Simulation summary

Nb2MoRu9 (P4/mmm), -4.5% biaxial strain in the (110) plane by optB88-vdW -> calculated band gap 0.0 eV
trigonal In₈Te₃Se₃S₂ (P3m1, trigonal) by DFT-LDA (remark: doubtful: the gap is so narrow that the bands may be crossed or inverted) -> calculated band gap 0.1 eV
tetragonal Nb₂WO₆ (niobium tungsten oxide) (P4₂/mnm, tetragonal) by HSE -> calculated band gap 0.0 eV
delafossite PdCoO2 (R-3m), at 3 GPa by GGA-PBE -> calculated band gap 0.0 eV [observed: PdCoO2 (delafossite, R-3m) at ambient pressure: band gap = 0 eV (metallic, no gap)]
tetragonal KLaHf₂O₆ (potassium lanthanum hafnium oxide) (P4/mmm, tetragonal) by PBE0 -> calculated band gap 5.8 eV
benitoite-type BaTiSi₃O₉ by HSEsol -> calculated band gap 4.8 eV
B1 silver(I) chloride, under uniaxial strain of +1.6% in the [001] direction by B3PW91 -> calculated band gap 2.2 eV [observed: unstrained AgCl (rock-salt, Fm-3m): band gap = 3.2 eV (300 K, indirect)]
CaZrO2I2 (P4mm), at 2 GPa by HSE06@PBE -> calculated band gap 2.2 eV
cubic Co₃Te₄ (cobalt telluride) (Fd3̄m, cubic), +2% (001) biaxial strain by r²SCAN -> calculated band gap 0.0 eV
tetragonal NbNi₉Ga₂ intermetallic (P4/mmm, tetragonal), +1% (001) biaxial strain by GGA-PBE -> calculated band gap 0.0 eV
rhombohedral Li₂NbBiO₆ (lithium niobium bismuth oxide) (R3̄, rhombohedral), -2% (112̄0) biaxial strain by GGA-PBE -> calculated band gap 1.6 eV
cubic LiGa₃ intermetallic (Pm3̄m, cubic) by rev-vdW-DF2 -> calculated band gap 0.0 eV
half-Heusler lithium zinc nitride, +1.6% (110) biaxial strain by GGA-PBEsol -> calculated band gap 0.5 eV [observed: unstrained LiZnN (F-43m): band gap = 1.91 eV (at an unstated temperature)]
rhombohedral LaIr₃ intermetallic (R3̄m, rhombohedral), under 12 GPa pressure by GGA-PBEsol -> calculated band gap 0.0 eV [observed: LaIr3 (R-3m) at ambient pressure: band gap = 0 eV (a metal, no gap)]
hexagonal MoSSe (P6̄m2, hexagonal), -2.25% (0001) biaxial strain by DFT-LDA -> calculated band gap 0.8 eV [observed: MoSSe (P3m1): optical gap = 1.68 eV (film, 1 layer, photoluminescence)]
BaSrZrTiO6 (Pmmm) by HSE -> calculated band gap 3.7 eV